{"formula": "natrotantite (Na₂Ta₄O₁₁)", "xc": "r2SCAN+U", "mean atomic volume [Å3/atom]": 12.0, "experimental value": "volume 11.99 Å³/atom (diffraction)"}
{"formula": "orthorhombic Zn₃Zr₂TiN₆", "sg": "Pna2₁", "xc": "r2SCANh", "mean atomic volume [Å3/atom]": 12.9}